DFT-PBEsol predicts that the CuCo(001) surface (Pmmn, No. 59) (d_slab = 20.1 Å) has a magnetization M of 0.80 Bohr magnetons per atom.
revPBE gives V2Te3 (R-3, No. 148) a magnetization M of 0.81 Bohr magnetons per atom.
DFT-PBEsol predicts that the (11-20) surface of EuZn2P2 (P-3m1) (6.0 Å film) has a magnetization M of 1.40 Bohr magnetons per atom.
DFT-PBEsol gives full-Heusler GaZrCo2 a magnetization M of 0.25 Bohr magnetons per atom.
WC gives the (100) surface of Co2C (Pnnm) (8.6 Å film) a magnetization M of 0.28 Bohr magnetons per atom.
DFT (LDA) predicts that the MnS(110) surface (Fm-3m, No. 225) (d_slab = 5.1 Å) has a magnetization M of 1.53 Bohr magnetons per atom.
DFT-PBEsol predicts that NiPdCo (P3m1, No. 156) has a magnetization M of 0.90 Bohr magnetons per atom.
Measurements on Co (Fm-3m) find a saturation moment per atom of 1.7 μB (close-packed cubic). DFT-PBEsol gives Co (Fm-3m) a magnetization M of 1.61 Bohr magnetons per atom.
DFT (LDA) predicts that the GaMo4S8(001) surface (F-43m, No. 216) (d_slab = 9.7 Å) has a magnetization M of 0.00 Bohr magnetons per atom.
Experimentally, Fe0.5Ni0.5 (alloy, Fm-3m) has a saturation moment per atom of 1.65 μB (magnetisation). DFT (LDA) predicts that L10 FeNi (P4/mmm, No. 123) has a magnetization M of 1.51 Bohr magnetons per atom.
DFT-PBE gives the (100) surface of IrCo2Pt (I-4m2) (7.3 Å film) a magnetization M of 1.07 Bohr magnetons per atom.
RPBE predicts that a slab model of the (10-10) surface of Nb2C (~8 Å thick, outermost Nb replaced by V) has a magnetization M of 0.34 Bohr magnetons per atom.
DFT-PBE predicts that the alpha-Fe(111) surface (d_slab = 12.1 Å) has a magnetization M of 2.28 Bohr magnetons per atom.
DFT-PBEsol gives rutile VO2 a magnetization M of 0.33 Bohr magnetons per atom.
rev-vdW-DF2 predicts that a sheet of CoC2N2S2 (C2/m) (1 layer) has a magnetization M of 0.14 Bohr magnetons per atom.
DFT-PBE predicts that the Al2CoRh(110) surface (P4/mmm, No. 123) (d_slab = 6.2 Å) has a magnetization M of 0.10 Bohr magnetons per atom.
DFT (r2SCAN) gives VNbO4 (Cmmm, No. 65) a magnetization M of 0.33 Bohr magnetons per atom.
DFT-PBEsol predicts that the (100) surface of CuCrF4 (Cmmm) (10.1 Å film) has a magnetization M of 0.57 Bohr magnetons per atom.
DFT-PBEsol gives a slab model of the (311) surface of Pd (~10 Å thick, outermost Pd replaced by Fe) a magnetization M of 0.99 Bohr magnetons per atom.
DFT-PBE gives the (100) surface of LaMnAs (P4/nmm) (6.0 Å film) a magnetization M of 0.53 Bohr magnetons per atom.
RPBE predicts that the CuNiCo(11-20) surface (P3m1, No. 156) (d_slab = 3.7 Å) has a magnetization M of 0.85 Bohr magnetons per atom.
DFT-PBE predicts that MoRb4Se2S2 (Cmm2, No. 35) has a magnetization M of 0.22 Bohr magnetons per atom.
DFT (r2SCAN) gives the Mo2MnMgN4(11-20) surface (P-3m1, No. 164) (d_slab = 4.3 Å) a magnetization M of 0.49 Bohr magnetons per atom.
In experiments on NiMnSb (F-43m), the saturation moment per atom is 1.28 μB (C1b). DFT-PBEsol gives half-Heusler NiMnSb (F-43m) a magnetization M of 1.33 Bohr magnetons per atom.
DFT (LDA) predicts that the CrTiSb2(10-10) surface (P-3m1, No. 164) (d_slab = 14.0 Å) has a magnetization M of 0.60 Bohr magnetons per atom.
DFT-PBEsol predicts that a two-dimensional structure of Re2WS6 (remark: doubtful: the smearing may have much effect on the result) has a magnetization M of 0.00 Bohr magnetons per atom.
SCAN gives AlTiO3 (R3c, No. 161) a magnetization M of 0.20 Bohr magnetons per atom.
r2SCAN+rVV10 gives a two-dimensional structure of FeI2 (P-3m1, No. 164) (3L) (remark: not the ground state) a magnetization M of 1.33 Bohr magnetons per atom.
PBE+U gives CdMnCl4 (P2/m) a magnetization M of 0.83 Bohr magnetons per atom.
DFT-PBEsol gives the HgMnSSe(11-20) surface (P3m1, No. 156) (d_slab = 8.3 Å) a magnetization M of 1.25 Bohr magnetons per atom.
vdW-DF gives the Ni6Co(100) surface (C2/m, No. 12) (d_slab = 14.9 Å) a magnetization M of 0.78 Bohr magnetons per atom.
DFT-PBE gives IrVWHfO8 (Pmmm, No. 47) a magnetization M of 0.12 Bohr magnetons per atom.